Calculations on naphthalene (C10H8) with B3PW91 yield a calculated minimum direct energy gap of 4.420 eV. As measured, it has an optical gap of 3.9 eV (lowest singlet exciton).

With r2SCANh, we obtain for Ga2Se2Te (space group I41md) (+0.75% biaxial strain in the (001) plane) a calculated minimum direct energy gap of 2.733 eV.

Calculations on BiNa2RbHg3As (space group P3m1) with r²SCAN yield a V/N of 31.0 Å^3/atom.

Calculations on SnAg2Se2Te (space group Cmc21) (pressurized to 1 GPa) with HSE yield a calculated minimum direct energy gap of 0.867 eV.

Calculations on Al3Co4Ge (space group P4/mmm) (pressurized to 10 GPa) with PBEsol+DMFT yield a maximum dynamically screened moment of a d shell in the paramagnetic state of 0.268 Bohr magnetons, a highest instantaneous on-site magnetic moment of the d electrons of 1.324 Bohr magnetons and a quasiparticle mass renormalisation of 1.475.

With DSH, we obtain for CBr2Se4 (space group Pna21) (+1.5% uniaxial strain along [010]) a calculated band gap Eg of 3.00 eV.

With HSE, we obtain for AlCs3F6 (space group Fm-3m) a V/N of 20.3 Å^3/atom. Experimentally, it has a volume of 20.26 Å³/atom (diffraction).

With r²SCAN, we obtain for Al3Ni3RuTi (space group Amm2) a V/N of 12.6 Å^3/atom.

With MGGAC, we obtain for ZnIr3V2 (space group P4/mmm) (fixed V2Au3Zn cell) a density of electronic states g(E) within roughly 0.4 eV on either side of the Fermi level of 0.944 states/eV per atom.

Calculations on FeSi2 (space group Cmce) (-3% biaxial strain in the (100) plane) with HSE yield a first-shell Si bond distance (max.) of 2.563 Å and a lattice strain perpendicular to the (100) planes of 1.649 %.

Calculations on IrMnSrAs2 (space group F222) ([001] axis strained uniaxially by +0.8%) with GGA-PBEsol yield a total magnetic moment per atom of 0.00 μB/atom.

With r²SCAN, we obtain for InGa2AlSb4 (space group Fmm2) a median photon energy of the optical transitions of 3.350 eV and an E − E(I-4 ordering) of 2.101 meV/atom.

With PET-OMAD-S (machine-learned potential), we obtain for Ca4Cs4AsPSb2 (space group Aem2) a V/N of 38.3 Å^3/atom.

With vdW-DF2, we obtain for In3N2Sb (space group P31m) (ε = +2% along [0001], all other strain components zero) a density of electronic states g(E) within roughly 0.4 eV on either side of the Fermi level of 0.240 states/eV per atom.

With WC, we obtain for ordered Ta0.75Nb0.25 (space group Cmcm) (remark: doubtful: it includes the strain energy of another functional's geometry) a formation enthalpy of 0.01 eV atom⁻¹.

Calculations on AsTe (space group Fm-3m) with HISS+SOC yield a density of electronic states g(E) within roughly 0.2 eV on either side of the Fermi level of 0.445 states/eV per atom and a mean Fermi velocity ⟨vF⟩ of 16.46 10⁵ m/s.